DFT results

According to r²SCAN, Al2IrNTi3 [Fd-3m] has an atomic volume of 13.5 Å³ per atom.
According to r2SCAN+rVV10, Br5Cs2HfI [I4mm] has an atomic volume of 36.3 Å³ per atom.
According to r2SCAN+rVV10, Cs3La2CeTe6 [C2/m] has an atomic volume of 42.6 Å³ per atom.
According to r²SCAN, CuMgSc4 [P4/mmm] has an atomic volume of 21.9 Å³ per atom.
At the r²SCAN level, AuSrZn11 [C2/m] shows an atomic volume of 16.3 Å³ per atom.
According to r2SCAN+U+rVV10, Cl4CuFe [P-42c] has an atomic volume of 23.4 Å³ per atom.
At the r2SCAN+rVV10 level, Cl2F4HfTl2 [C2/m] shows an atomic volume of 20.8 Å³ per atom.
According to r²SCAN, Al3Ba2Ga4In [P-4m2] has an atomic volume of 23.5 Å³ per atom.
At the r²SCAN level, Sr2Ni2Ag [Immm] shows an atomic volume of 22.1 Å³ per atom.
At the r2SCAN+rVV10 level, C6H8Li2O10S2 [P-1] shows an atomic volume of 9.7 Å³ per atom. As measured, it has a volume of 10.09 Å³/atom (295 K, diffraction).
According to r²SCAN, D019 Al3Ti has an atomic volume of 15.6 Å³ per atom.
At the r²SCAN level, F6KNaPd [P312] shows an atomic volume of 16.7 Å³ per atom.